In experiments on LiPtAl2 (Fm-3m), the volume is 13.44 Å³/atom (diffraction). Calculations on LiPtAl2 (space group Fm-3m) with r²SCAN yield a mean atomic volume of 13.8 Å^3/atom. With r²SCAN, we obtain for nitrogen-doped Cu2O with a dopant concentration of 10^18 cm⁻³, grown at 450 °C and anion share 0.4 a log10 of the hole concentration in cm⁻³ of 18.70 and a supersaturation Δμ of 0.567 eV. With r²SCAN, we obtain for H in an interstitial position (H_i) in Os4B5 (space group P-6m2) a H binding energy (one added atom) of -1.37 eV, an effective volume of one added hydrogen atom of 3.3 Å³ and a Δμ_tot of the cell upon incorporation of a single H atom of 0.00 Bohr magnetons. With GGA-PBE, we obtain for the (001) face of CaRuSi (space group P4/nmm) a vacuum work function of 2.44 eV.